Formula, Symmetry, System, Functional, Theoretical smallest valence-to-conduction band gap at the same k-point [eV], experiment
trigonal GaAl2PAs2, P3m1, +1% biaxial strain in the (0001) plane, PBEsol+D3, 1.248, -
monoclinic ordered Mg0.75Zn0.25O, C2/m, +6.75% shear strain between [100] and [010], PBEsol, 3.562, -
monoclinic In2Ga3Sc3N8, Pm, -, r2SCAN, 1.697, -
tetragonal SiS2, I-42d, "+1.5% biaxial strain in the (001) plane, other dimensions held", PBEsol0, 4.664, -
hexagonal YAlO3, P63/mmc, on the lattice of InAlO3, HSE06@PBE, 6.297, -
trigonal Mg2AsI, P3m1, -1.5% biaxial strain in the (10-10) plane, r2SCAN0, 3.598, -
tetragonal WO3, P4/nmm, -, PBE0@PBE, 2.833, "WO3 (P21/c): smallest direct gap 3.5 eV (direct optical gap, photoelectrochemical)"
ScGe2SbSe5, -, freestanding sheet, PBEsol, 0.703, -
trigonal GaAlBN3, P3m1, at 9 GPa, PBEsol, 3.636, -
tetragonal Pb2ZrHfO6, I4mm, -, PBEsol, 2.572, -
ZrSSe, -, "freestanding sheet, on the lattice of SnSSe", HSE06@PBE, 2.388, -
M'-YTaO4, P2/c, -1% biaxial strain in the (010) plane, PBEsol, 4.346, unstrained YTaO4 (C2/c): band gap 5.0 eV (transmittance)